formula; space group; case; functional; remark; result; experiment
VCr5Si2; P-4m2; -; LDA; doubtful: it includes the strain energy of another functional's geometry; energy of mixing from V3Si and Cr3Si in the Pm-3n structure -27.69 meV/atom; -
Au; -; (111) film, about 9 Å thick, with Mo for the outermost Au; PBEsol; -; largest spin moment on one atom 0.000 μB; -
Hf1 O6 S2 Sn1 Zr2; Fmm2, #42; Ti dopant on a Zr site, 1/4 substitution; HSE06; -; "calculated widest gap near the Fermi level 3.160 eV; calculated gap between filled and empty levels 3.160 eV"; -
cobalt nickel silicide (CoNi3Si8); Pm-3m, #221; Ag dopant on a Ni site, 1/6 substitution; PBE; -; substitution energy 3.5 eV; -
silver copper sulfide(010) slab; Cmcm, #63; 10.1 Å thick layer; HSE06; -; calculated band gap 1.3 eV; bulk AgCuS (room-temperature orthorhombic (beta), Cmc21): band gap = 1.25 eV (powder, 300 K, diffuse reflectance)
ordered ZrSe1.5S0.5; Cm, #8; two-dimensional structure, N = 2 layers; revTPSS; doubtful; ionization potential 5.7 eV; -
ordered Hf0.5Zr0.25Ti0.25N; Pmmm, #47; -; PBEsol; -; formation energy -2.0 eV per atom; -
ordered Sn0.5Ge0.5Sb2Te4; Cm, #8; two-dimensional structure, 1-layer-thick film; HSE06+D3(BJ); doubtful; electron affinity 4.7 eV; -
ordered Hf0.5Zr0.5Se2(11-20) slab; R-3m, #166; 9.9 Å thick layer; r²SCAN; doubtful: it includes the strain energy of another functional's geometry; surface energy -0.4 J/m²; -
ZrO2; P42/nmc; -; rigid-ion Morse (force field); doubtful; volume 11 Å³ per atom; volume = 11.16 Å³/atom (diffraction)
wurtzite aluminum arsenide(11-20) slab; P6_3mc, #186; 6.0 Å thick layer; RPBE+D3; doubtful: it includes the strain energy of another functional's geometry; surface energy 0.8 J/m²; -
Al2CS; Cm; neutral Al vacancy (4-fold site), under -1.6% of biaxial strain in the (11-20) plane (on the ordered crystal's own axes), 32-atom cell; SCAN; doubtful: the moment doesn't fit the electron count, so bands are partly filled on this k-mesh; "net spin moment of the cell 1.222 μB; largest spin moment on one atom 0.491 μB"; -
Mo3Se4; R-3m; sheet, 2 layers; PBE+D3(BJ); -; density of states within about 0.2 eV of the Fermi level 0.591 states/eV per atom; -
intermetallic Fe3Ga; -; (111)-cut slab, ~8 Å thick; LDA; -; work function 4.9 eV; -
manganese zinc bromide (MnZnBr4); P2/m, #10; -; LDA; -; largest spin moment on one atom 4.255 μB; -
Hf3TaTi4Si8; Pm; neutral Ta interstitial, 32-atom cell, from the pure elements; PET-OMat-S (machine-learned potential); -; formation energy 5.0 eV; -
ordered GaP0.5As0.5(11-20) slab; P3m1, #156; 3.9 Å thick layer; PBEsol; -; surface energy 0.6 J/m²; -
B1 yttrium nitride; -; Hf dopant on an Y site, 1/16 substitution; SCAN; doubtful: it includes the strain energy of another functional's geometry; substitution energy -0.2 eV; -
ordered SrBrCl0.5I0.5; P3m1, #156; -; LDA; -; "hole mass (harmonic mean over directions) 2.132 m_e; highest zone-centre vibration of the computed cell 189.6 cm⁻¹"; -
intermetallic CaMnBi2; P4/nmm, #129; -; PBEsol; not the ground state; volume 26 Å³ per atom; volume = 28.05 Å³/atom (diffraction)
ScAl3N4; Cm; (010) surface, 8.0 Å film; PET-OMat-S (machine-learned potential); -; surface energy 1.7 J/m²; -
Cd3ZnS4; P-43m; -; HSE06@PBE; -; calculated band gap 2.3 eV; -
L12 Ag3Mg(111) slab; -; 7.2 Å thick layer; PBE; doubtful: the k-mesh, or the interpolation on it, may be too coarse; work function 4.2 eV; -
hafnium disulfide; P6_3/mmc, #194; -; r²SCAN; -; calculated band gap 0.4 eV; HfS2 (P-3m1): band gap = 2.06 eV (20 K, transmittance and thermoreflectance)
magnesium tin oxide (MgSnO2); P2_1/m, #11; -; PBE0@PBE; -; calculated smallest direct gap 3.844 eV; -
ordered Cd0.5Zn0.5S(11-20) slab; R3m, #160; 7.9 Å thick layer; Stillinger-Weber (force field); -; surface energy 1.0 J/m²; -
HfTiNbN3; Imm2; -; PBEsol; -; "lattice constant a 3.087 Å; lattice constant b 4.363 Å; lattice constant c 9.326 Å"; -
Cl1 Cu3 S3 Te1; R3m, #160; neutral Te-site vacancy, supercell size: 32 atoms, reference: pure elements; PBEsol; doubtful: it includes the strain energy of another functional's geometry; formation energy 2.0 eV; -
MnFeCo3Ni3; P4mm; -; LDA; -; "density of states within about 0.4 eV of the Fermi level 1.372 states/eV per atom; spin polarisation near the Fermi level -9.69 %; largest spin moment on one atom 2.603 μB"; -
tungsten molybdenum nitride (W5MoN6); Pmm2, #25; neutral W-site vacancy (site 3 of 3), supercell of 24 atoms; LAK; doubtful: the average over energy may be far from the value at the Fermi level itself, and can even change the other way; density of states within about 0.4 eV of the Fermi level 0.442 states/eV per atom; -
intermetallic MoFe3; P6_3/mmc, #194; -; CHGNet 0.3.0 (machine-learned potential); -; volume 12 Å³ per atom; -
cubic titanium hydride; -; O dopant on a H site, 1/16 substitution; SevenNet-l3i5 (machine-learned potential); -; substitution energy -3.1 eV; -